PET-OMat-S (machine-learned potential) gives B2 PdBe (Pm-3m) an atomic volume of 11.3 Å3/atom. As measured, it has a volume of 11.13 Å³/atom (diffraction).
PBE gives ordered In<sub>0.5</sub>Al<sub>0.5</sub>P (P-4m2) ((100) plane strained biaxially by +2.4%, remaining dimensions unchanged) a harmonic mean of the directional hole effective masses of 0.237 m_e.
r2SCAN gives gray tin (Sn) (biaxial ε<sub>∥</sub> = +0.8%, (110) plane) a theoretical energy band gap of 0.00 eV. Measurements on unstrained Sn (α (gray tin), Fd-3m) find a band gap of 0.0 eV (zero-gap).
r2SCAN+D4 predicts that β-cristobalite SiO<sub>2</sub> (I-42d) (remark: doubtful: it includes the strain energy of another functional's geometry) has a formation energy of -3.07 eV per atom. Experiment gives SiO2 (alpha quartz, P3121) a formation enthalpy of -910.94 kJ/mol, or -3.1471 eV/atom.
PBEsol predicts that fcc Sr has a bulk modulus B<sub>0</sub> of 12 GPa. Measurements on Sr (Fm-3m) find a bulk modulus of 12.4 GPa (quoted experiment).
HSE06@PBE predicts that chalcopyrite GaAgTe<sub>2</sub> has a theoretical energy band gap of 1.11 eV. In experiments on it, the band gap is 1.36 eV.
HSE06 predicts that zinc-blende CdTe ((001) plane strained biaxially by +3%, remaining dimensions unchanged) has a theoretical energy band gap of 1.34 eV. Experimentally, unstrained CdTe (zinc blende, F-43m) has a band gap of 1.5 eV.
PBE gives B2 AuLu a D(E) averaged from about 0.2 eV below to about 0.2 eV above E<sub>F</sub> of 0.496 states/eV per atom and a mean Fermi speed of 7.144 10⁵ m/s.
PBEsol gives AlB2-type TiB2 (P6/mmm) a ν<sub>H</sub> of 0.122, a longitudinal wave velocity of the polycrystalline aggregate of 11.66 km s⁻¹, a shear sound speed (polycrystalline) of 7.656 km s⁻¹ and an elastic Debye temperature θ<sub>D</sub> of 1230 K. Experimentally, TiB2 (P6/mmm) has a Poisson's ratio of 0.11 (polycrystal), a longitudinal speed of sound of 11.21 km/s (ceramic, hot pressed, 98.5% TiB2, zero void fraction), a transverse speed of sound of 7.53 km/s (polycrystal, 293 K, evaluation of measured elastic moduli) and a Debye temperature of 807 K (calorimetric, low-temperature heat capacity).
PBEsol gives ordered Na<sub>0.25</sub>Li<sub>0.75</sub>Br (Pm-3m) a Hill-averaged shear modulus G<sub>H</sub> of 16.47 GPa, a Hill Young's modulus E<sub>H</sub> of 40.94 GPa, a highest zone-center phonon frequency of the computed cell of 219.5 cm⁻¹, a mixing enthalpy with respect to Fm-3m NaBr and Fm-3m LiBr of 27.43 meV/atom, a ν<sub>H</sub> of 0.243 and a longitudinal wave velocity of the polycrystalline aggregate of 3.728 km s⁻¹.
PBEsol predicts that Ga-I (remark: doubtful: the k-mesh, or the interpolation on it, may be too coarse) has a resistivity ρ at 300 K of 12.7 μΩ·cm. Measurements on it find a resistivity of 14.85 μΩ cm (295 K, ideal, residual resistivity subtracted).
PBEsol gives cubic Laves phase W<sub>2</sub>Zr an electron-phonon coupling constant λ of 0.217 and an electron mean free path λ (300 K) of 14.01 nm.
SevenNet-l3i5 (machine-learned potential) gives ZrSiC<sub>2</sub> (R3m) (remark: doubtful: the cell is unstable against strain in DFT) a Hill-averaged shear modulus G<sub>H</sub> of 50.93 GPa, a Hill Young's modulus E<sub>H</sub> of 137.3 GPa, a C11 of 259.9 GPa, a C12 of 109.2 GPa, a C13 of 87.53 GPa and a C33 of 268.8 GPa.
LDA (VWN) gives hexagonal MgB<sub>2</sub> (-1.5% [11-20] uniaxial strain, lateral dimensions fixed) a theoretical energy band gap of 0.00 eV. In the lab, unstrained MgB2 (P6/mmm) shows a band gap of 0 eV (a metal, no gap).
PBEsol predicts that AlB2-type HfB2 (P6/mmm) (at 7.5 GPa) has a lowest Γ-point phonon frequency excluding acoustic modes (imaginary reported as negative) of 468.3 cm⁻¹, an e-ph resistivity at room temperature (I ∥ ab) of 3.965 μΩ·cm, a phonon-limited electrical resistivity ρ<sub>c</sub> at room temperature of 4.931 μΩ·cm, an electron-phonon coupling constant λ of 0.116 and an electron mean free path λ (300 K) of 53.84 nm. As measured, HfB2 (P6/mmm) at ambient pressure has a resistivity of 11 μΩ cm.
PBEsol gives atokite (SnPd<sub>3</sub>) a lowest Γ-point phonon frequency excluding acoustic modes (imaginary reported as negative) of 114.4 cm⁻¹.
PET-OMAD-S (machine-learned potential) gives CdO (Fm-3m) (at 8 GPa) a bulk modulus B<sub>0</sub> of 180 GPa. In the lab, CdO (Fm-3m) shows a bulk modulus of 150 GPa (powder, high-pressure X-ray diffraction).
r2SCAN predicts that delafossite CuRhO2 (R-3m) (+1.6% biaxial strain in the (0001) plane) has a strain along the (0001) plane normal of -1.163 %.
PBEsol predicts that ordered Sc<sub>0.5</sub>Al<sub>0.5</sub>N (P-4m2) has a lowest Γ-point phonon frequency excluding acoustic modes (imaginary reported as negative) of 268.6 cm⁻¹, a one-third of the trace of the high-frequency dielectric tensor of 5.971, an orientationally averaged refractive index in the long-wavelength limit of 2.444 and a n<sub>e</sub> − n<sub>o</sub> of 0.037.
r2SCAN predicts that MgGeO<sub>2</sub> (R-3m) has an atomic volume of 11.3 Å3/atom.
PET-OMAD-S (machine-learned potential) gives AlWN<sub>2</sub> (P3m1) an atomic volume of 11.0 Å3/atom.
SevenNet-0 (machine-learned potential) predicts that cubic CeO<sub>2</sub> (biaxial ε<sub>∥</sub> = -2%, (001) plane) (remark: without LO-TO splitting) has a maximum zone-center phonon frequency (no LO-TO splitting) of 440 cm⁻¹. In the lab, unstrained CeO2 (fluorite, Fm-3m) shows a highest zone-centre phonon of 465 cm⁻¹.
PBEsol predicts that cubic BaF<sub>2</sub> (external pressure of 2.5 GPa) has a lowest Γ-point phonon frequency excluding acoustic modes (imaginary reported as negative) of 203.0 cm⁻¹, an orientation-averaged phonon thermal conductivity at room temperature of 11.49 W/m-K and an average κ<sub>L</sub> at room temperature (isotopically pure) of 11.53 W/m-K. In the lab, BaF2 (Fm-3m) at ambient pressure shows a thermal conductivity of 11 W/(m K) (single crystal, 300 K).
LDA predicts that PbSiGe<sub>2</sub> (P-4m2) (lattice parameters set to SnSiGe<sub>2</sub> values) has a D(E) averaged from about 0.2 eV below to about 0.2 eV above E<sub>F</sub> of 0.071 states/eV per atom.